DFT results

| Compound | Symmetry | System | Theory | Average volume per atom [Å^3/atom] | lab value |
|---|---|---|---|---|---|
| Ta2W3Nb | #35 | - | PBEsol | 17 | - |
| Sb3Se4Br | C2/m | - | PBEsol | 27 | - |
| Ga2B2AsSb3 | #6 | - | PBEsol | 22 | - |
| Bi8Te9 | #166 | ε_biax = +0.75% in the (0001) plane | PET-MAD-S 1.6+D3(BJ) (machine-learned potential) | 35 | unstrained Bi8Te9 (R-3m): volume 34.02 Å³/atom (diffraction) |
| WMoO6 | #12 | - | PET-OMat-S (machine-learned potential) | 14 | - |
| tetragonal scheelite bismuth vanadate | - | - | PBE | 13 | BiVO4 (Pbcn): volume 13.51 Å³/atom (diffraction) |
| BaSrTi2O6 | R3m | -2.4% biaxial strain in the (0001) plane | MACE-MPA-0 (machine-learned potential) | 12 | - |
| γ-TiAl | P4/mmm | -1% uniaxial strain along [100] | MACE-MPA-0 (machine-learned potential) | 16 | - |
| 413 MAX phase Ti4AlN3 | - | ε_biax = -0.8% in the (0001) plane | CHGNet 0.3.0 (machine-learned potential) | 11 | unstrained Ti4AlN3 (P63/mmc): volume 11.33 Å³/atom (diffraction) |
| ZrTiGe2 | #51 | ε_biax = +1% in the (001) plane | PBE | 18 | - |
| cubic perovskite LiWO3 | #221 | - | PBEsol | 12 | - |
| Pt2Se3Te | P3m1 | -2.4% biaxial strain in the (0001) plane | rev-vdW-DF2 | 21 | - |